Within DFT-LDA, Hf3W2 [R-3m] is found to have a volume of 18 Å³/atom.
Within r2SCAN meta-GGA, Ag2AlBS4 [#82] is found to have a static dielectric constant of 8.
Sn2Ge3Si3 [Amm2] was studied in r2SCAN meta-GGA, where its formation energy equals 0.1 eV/atom.
Within r2SCAN meta-GGA, SnPt3O8 [#12] is found to have a volume of 11 Å³/atom.
Within LAK, SrNbOsGa [#216] is found to have a volume of 19 Å³/atom.
Within r2SCAN meta-GGA, TaSi4C5 [#156] is found to have a formation energy of -0.2 eV/atom.
In the lab, unstrained Mn3Ge (phase not stated) shows a band gap of 0 eV (a metal, no gap). hexagonal Mn3Ge [#194] (+2.4% isotropic strain within the (0001) plane) was studied in r²SCAN-L, where its calculated band gap equals 0.0 eV.
NiSn [#11] (constrained to the CuSn lattice) was studied in PBEsol+DMFT, where its calculated band gap equals 0.0 eV.
Within MACE-MPA-0 (machine-learned potential), SrNiAgGa [#160] is found to have a bulk modulus of 49 GPa.
SrTaNO2 [#99] was studied in RPA@r²SCAN, where its formation energy equals -2.6 eV/atom.
IrPt2Ag [#47] was studied in vdW-DF-cx, where its volume equals 15 Å³/atom.
Within PET-OMAD-S+D3(BJ) (machine-learned potential), YHBrI [#186] (uniaxial strain ∥ [0001]: +1%) (remark: without LO-TO splitting) is found to have a highest zone-center phonon of 1062 cm-1.
When SnSe (Pnma) is measured, the formation enthalpy is -21.7 kcal/mol (298 K, hot-zone calorimetry). Within r2SCAN meta-GGA, orthorhombic SnSe [#62] (remark: doubtful: it includes the strain energy of another functional's geometry) is found to have a formation energy of -0.4 eV/atom.
Experimentally, MgTiO3 (R-3) has a Debye temperature of 687 K (from elastic constants, from the density and sound velocities measured by Liebermann). Experimentally, MgTiO3 (ilmenite structure, R-3) has a longitudinal speed of sound of 8.38 km/s (polycrystal) and a transverse speed of sound of 4.49 km/s (polycrystal). Within rigid-ion Morse (force field), LiNbO3-type MgTiO3 [R3c] is found to have an elastic constant C44 of 97.96 GPa, a Poisson's ratio (Hill average) of 0.274, a longitudinal speed of sound in a polycrystal of 9.266 km/s, a transverse speed of sound in a polycrystal of 5.170 km/s and an elastic Debye temperature of 788.1 K.
Within BLYP, Ag3PS4 [#215] (remark: without LO-TO splitting) is found to have a highest zone-center phonon of 407 cm-1.
Within r2SCAN meta-GGA, Ru2Rh [#187] is found to have a formation energy of 0.0 eV/atom.
Within PBEsol+SOC, Sc3CoIn2 [#123] (-1.2% isotropic strain within the (110) plane) is found to have a largest spin moment on one atom of 0.807 μB and a largest orbital moment on one atom, in size of 0.037 μB.
LuIr [#194] (+2.4% axial strain along [0001] at fixed cross-section) was studied in HSE06 hybrid DFT, where its calculated band gap equals 0.0 eV.
Within DFT (PBEsol), TiZn [#123] is found to have a magnetic moment of 0.0 μB/atom.
YScAu4 [C2/m] was studied in SG4, where its lowest optical phonon at the zone centre (negative if imaginary) equals 67.76 cm⁻¹.
Within AM05, Na2LiBrI2 [#63] (remark: doubtful: it includes the strain energy of another functional's geometry) is found to have a formation energy of -1.4 eV/atom.
Cd2ScGe [P4/mmm] was studied in PET-OMat-S (machine-learned potential), where its lowest optical phonon at the zone centre (negative if imaginary) equals 66.54 cm⁻¹.
Within r2SCAN meta-GGA, Cu2HgSnS2Se2 [#42] is found to have a volume of 23 Å³/atom.
NbSb2 [#71] was studied in DFT-LDA, where its density of states within about 0.2 eV of the Fermi level equals 0.959 states/eV per atom.